Computed values

Be4 Nb1 Tc1 (space group P63mc) (spin-orbit: if heavy) was studied in phonons alone in r²SCAN, at 300 K, where its phonon-limited electrical resistivity at 300 K (r2SCAN, including any spin-orbit correction) equals 53.40 μΩ-cm and its r2SCAN electron mean free path at 300 K, including any spin-orbit correction equals 6.2 nm.

Hg1 O2 Zn1 (space group R-3m) (temperature: 300, mass of: Hg, mass: 107.9) was studied in Boltzmann equation in the hybrid HSE06, with Hg's mass set to 107.9, where its off-diagonal share of the phonon thermal conductivity at 300 K in an HSE06 BTE calculation with the mass of one atomic species changed equals 3.70 %, its Γ_4ph/Γ_total of heat-carrying modes (300 K, BTE, HSE06, modified mass for one element) equals 8.8 %, its phonon mean free path at 50% cumulative lattice thermal conductivity at 300 K (BTE, HSE06, one element's mass changed) equals 17.4 nm, its κ_lat(300 K) along the a axis from the BTE with HSE06 force constants and mass substitution on one element equals 5.37 W/(m·K), its lattice thermal conductivity along the b axis at 300 K from the Boltzmann transport equation in HSE06 with the atomic mass of one element changed equals 5.37 W/(m·K) and its HSE06 phonon thermal conductivity in the c direction at 300 K from the Boltzmann transport equation with the mass of one atomic species changed equals 10.83 W/(m·K).

Within r2SCAN meta-GGA, sillenite Bi12GeO20 is found to have a net magnetic moment μ of 0.0 μB/atom.

In1 Ni1 O8 W2 (space group P1) was studied in r²SCAN+U, where its ΔH_f equals -2.0 eV atom⁻¹.

Within G0W0@r²SCAN (with r²SCAN's spin-orbit coupling added), Mg1 S3 Zn2 (space group Imm2) is found to have a computed E_g^dir (G0W0+SOC) of 4.25 eV and a computed direct QP gap minus fundamental QP gap (G_0W_0, SOC included) of 0.00 eV.

the Mg5 Ni1 Pt6 (001) surface (space group Immm) was studied in r2SCAN meta-GGA, where its surface energy γ equals 1.6 J m⁻².

Ca1 Hg1 O2 (space group R-3m) was studied in r²SCAN0, of the electrons alone, at long wavelengths, where its Δn equals 0.239 and its refractive index equals 1.882.

Within time-dependent r²SCAN, B2 Fe5 Si1 (space group I4/mcm) is found to have a position of the main maximum of −Im(1/ε) in TD-DFT of 23.9 eV.

Cd1 Ni6 Y12 (space group Im-3) was studied in r2SCAN meta-GGA, where its B_0 equals 57 GPa.

Within r²SCAN+rVV10, As2 O7 Zn2 (space group C2/c) is found to have a net magnetic moment μ of 0.0 μB/atom.

Within r2SCAN meta-GGA, the Te1 V3 (310) surface (space group Pm-3n) is found to have a surface energy γ of 1.9 J m⁻².

Within r2SCAN meta-GGA, the O1 Zn2 Zr4 (331) surface (space group Fd-3m) is found to have a surface energy γ of 1.9 J m⁻².

Within r2SCAN meta-GGA, S3 Sb1 Sc1 (space group Pnma) is found to have a ΔH_f of -1.2 eV atom⁻¹.

Within Meep, on r²SCAN, Ga2Hf5N3 (space group R-3m) (gap: HSE06) is found to have a mask-induced best-focus difference between two pitches of 5.6 nm and a photomask dense-line image contrast of 98.3 %.

Bi3 In1 S6 (space group R3m) was studied in r²SCAN+rVV10, where its ΔH_f equals -0.5 eV atom⁻¹.

Co7 Ir1 (space group Fm-3m) was studied in r2SCAN meta-GGA, where its average volume per atom equals 11 Å³/atom.

Cr3 O24 Ta8 (space group P2/m) was studied in r²SCAN+U, where its ΔH_f equals -3.0 eV atom⁻¹.

Within r²SCAN+rVV10, rhombohedral BiAlO3 (space group R3c) is found to have a computed energy gap of 3.4 eV.

Within r2SCAN meta-GGA, Si1 Ti2 (space group I4/mcm) is found to have a charge-current spin polarization P_j (majority spin positive) of 0.00 %, a lowest intraband plasma frequency over all polarization directions of 2.58 eV, an intraband plasma frequency maximised over crystal directions of 3.90 eV, a resistivity–mean free path product of 20.0 10⁻¹⁶ Ω m², a ρ × λ (best axis) of 12.9 10⁻¹⁶ Ω m² and a ρ × λ (worst-case axis) of 27.5 10⁻¹⁶ Ω m².

Ba3 Pd4 Sb4 (space group C2/m) was studied in Ziman's formula (on r²SCAN's electron-phonon coupling, with PBEsol's spin-orbit correction), where its temperature coefficient of the phonon-limited resistivity at 300 K (r2SCAN, with any spin-orbit correction) equals 0.343 % per K.

Within r2SCAN meta-GGA, Rh2S3 (space group Pbcn) (no spin) is found to have an average volume per atom of 16 Å³/atom. Experiment gives Rh2S3 (Pbcn) a volume of 15.54 Å³/atom (diffraction).

Cu1 Ge1 In1 S4 (space group I-4) was studied in Kwant, on bands from HSE06 with spin-orbit coupling, where its peak forward tunneling current density equals -0.5 log₁₀ of A/cm², its tunneling resistance-area product (RA) at zero bias equals -1.2 log₁₀ of Ω cm² and its tunneling current density at 0.3 V reverse bias equals 1.9 log₁₀ of A/cm².

C3 Hf4 N1 (space group R-3m) was studied in time-dependent r²SCAN, where its position of the main maximum of −Im(1/ε) in TD-DFT equals 22.4 eV.

Within r2SCAN meta-GGA, Mg1 N1 Zr3 (space group Pm-3m) is found to have a median-to-maximum ratio of the plasma frequencies along the three principal axes of 1, a solar-weighted absorptance of a planar surface of 46 %, a visible light transmission (VLT) at 10 nm film thickness of 24 %, a plasmonic figure of merit −ε′/ε″ at 633 nm of 0.00, a reflectivity at 633 nm of 49 % and a polarised reflectance contrast ΔR at 633 nm of 0 points.

Al1 In1 O3 (space group P63/mmc) was studied in r²SCAN+rVV10, where its computed E_P at the smallest direct gap equals 3.08 eV.

NaInSe2 (space group R-3m) was studied in r2SCAN meta-GGA, where its electronic part of the relative permittivity (ε_el) equals 6.48.

Within r2SCAN meta-GGA, GdAl2 (space group Fd-3m) is found to have a D_calc of 5.73 g/cc, an E_compound − E_competing phases of -101 meV per atom, a cohesive energy of 4.31 eV atom⁻¹ and an electronic DOS g(E_F) of 0.34 per eV per atom. In the lab, it shows a density of 5.689 g/cm³ (X-ray density).

Within r2SCAN meta-GGA, F1 Hf1 N1 (space group P21/c) is found to have a D_calc of 9.45 g/cc, an E_compound − E_competing phases of -56 meV per atom and a cohesive energy of 6.86 eV atom⁻¹.

Within r2SCAN meta-GGA, Pa1 Ru2 (space group Cmmm) is found to have a shear modulus of 35 GPa and an E of 100 GPa.

Within r2SCAN meta-GGA, CrB-type ThRu is found to have a B_0 of 120 GPa.

ilmenite-type MnGeO3 (temperature: 300) was studied in Boltzmann equation in the hybrid HSE06, where its mean frequency-normalised phonon linewidth at 300 K from HSE06 Boltzmann transport equals 1.87 % and its relative coherence contribution to the lattice thermal conductivity at 300 K (BTE, HSE06) equals 3.73 %.

Mg3 O4 Zn1 (space group Pm-3m) was studied in Slack's formula on r²SCAN's elastic constants, where its κ_lat at 300 K from Slack's equation equals 39.6 W/(m·K).